Computed values

optB88-vdW run on B4N3P [Cm, No. 8] finished: calculated smallest direct gap = 2.148 eV
GW (G0W0 from PBEsol) run on NaNbO2S [P4/mmm], at 20 GPa finished: calculated smallest direct gap = 1.554 eV
PBE run on Ba3ZrSn2O9 [Cmmm, No. 65], ε_biax = -0.75% in the (001) plane finished: calculated smallest direct gap = 2.231 eV
HSE06@PBE run on Al2BiBr [Cm, No. 8] (remark: doubtful: the step to a band edge, which was taken from another method's bands, may not hold here) finished: calculated smallest direct gap = 0.581 eV
r²SCAN run on HCoO2 [Pnnm, No. 58] finished: calculated smallest direct gap = 1.610 eV
PBEsol run on Si2As3PO14 [P1, No. 1], ε_biax = -1% in the (001) plane finished: calculated smallest direct gap = 2.793 eV
r²SCAN+rVV10 run on bismuth telluride [R-3m, No. 166] finished: calculated smallest direct gap = 0.453 eV; vs measured: smallest direct gap 0.18 eV
r²SCAN run on Hg2Mg2S3Se [P3m1, No. 156] finished: calculated smallest direct gap = 0.892 eV
HSE06 run on AlB3As4 [P-43m], on the lattice of AlB3P4 finished: calculated smallest direct gap = 1.469 eV
HSE06@PBE run on Ga4AlAs3Sb2 [Cm, No. 8], ε_biax = -0.8% in the (001) plane finished: calculated smallest direct gap = 0.690 eV
RPBE run on In4GaAlP6 [Pm, No. 6], +3% strain applied along the [100] axis finished: calculated smallest direct gap = 0.757 eV
LDA run on GaAl3O6 [R3, No. 146], ε_biax = +0.75% in the (0001) plane finished: calculated smallest direct gap = 5.020 eV; vs measured: GaAl3O6 (alloy, R-3c): band gap 7.88 eV (film, XPS energy-loss onset)